A15 Nb3Ge (Pm-3n) by PBE0 => Debye temperature 256 K [expt.: Debye temperature = 302 K (calorimetric, crystalline, low-temperature limit)]
Lu (P63/mmc) by DFT-HSE06 => Debye temperature 209 K [expt.: Debye temperature = 183 K (calorimetric, low-temperature limit)]
rock-salt NaBr (Fm3̄m) by r2SCANh => Debye temperature 226 K [expt.: Debye temperature = 225 K (cubic, single crystal)]
orthorhombic CrSmO₃ (Pnma) by HSEsol => Debye temperature 565 K
LaTi2Al20 (Fd-3m) by PBE0 => Debye temperature 628 K
Ni2NbSn (Fm-3m) by B3LYP => Debye temperature 302 K [expt.: Debye temperature = 206 K (calorimetric, low-temperature specific heat)]
rock-salt RbF (Fm-3m) by r2SCAN0 => Debye temperature 228 K [expt.: Debye temperature = 212 K (NaCl structure, 298 K, from elastic constants)]
NaCl-type NaI by r2SCAN0 => Debye temperature 169 K [expt.: Debye temperature = 165 K (calorimetric)]
Si by r2SCANh => Debye temperature 666 K [expt.: Debye temperature = 625 K (approximate value)]
rutile NiF2 (P42/mnm) by DFT-HSE06 => Debye temperature 466 K [expt.: Debye temperature = 461.9 K (rutile, 300 K, from elastic constants, from Hill average sound velocities at room temperature, ultrasonic pulse)]
Nb₂CAs MAX phase by r2SCANh => Debye temperature 574 K [expt.: Debye temperature = 520 K (211 MAX phase, calorimetric)]
tetragonal YLiF₄ by r2SCANh => Debye temperature 429 K
orthorhombic NiLaC₂ (Amm2) by r2SCAN0 => Debye temperature 506 K [expt.: Debye temperature = 445 K (orthorhombic Amm2, calorimetric, low-temperature specific heat)]
monoclinic B₄C (Cm) by r2SCAN0 => Debye temperature 1583 K [expt.: B4C (rhombohedral, R-3m): Debye temperature = 1300 K]
RbC8 (Fddd) by HSEsol => Debye temperature 770 K [expt.: Debye temperature = 361.9 K (calorimetric, low-temperature calorimetry)]
hexagonal close-packed Os by r2SCAN0 => Debye temperature 516 K [expt.: Debye temperature = 500 K (hexagonal)]
LiF (Fm-3m) by PBE0 => Debye temperature 728 K [expt.: Debye temperature = 732 K (measured at about half the Debye temperature)]
tetragonal Cu₂CaBa₂Tl₂O₈ (I4/mmm) by HSEsol => Debye temperature 362 K [expt.: Debye temperature = 254 K]
cubic IrSb₃ (Im3̄) by r2SCAN0 => Debye temperature 329 K [expt.: Debye temperature = 303 K (skutterudite)]
orpiment (As₂S₃) by r2SCANh => Debye temperature 181 K [expt.: As2S3 (amorphous): Debye temperature = 165 K (low-temperature limit)]
tetragonal Au₂LaGe₂ (I4/mmm) by DFT-HSE06 => Debye temperature 235 K
A15 IrNb₃ by PBE0 => Debye temperature 434 K [expt.: Debye temperature = 377 K (A15)]
α-CsCl (Pm3̄m) by HSEsol => Debye temperature 167 K [expt.: Debye temperature = 175 K]
scheelite-type WCaO₄ by PBE0 => Debye temperature 344 K [expt.: Debye temperature = 246.5 K (from elastic constants extrapolated to 0 K, counting 2 ions (Ca, WO4) per formula unit)]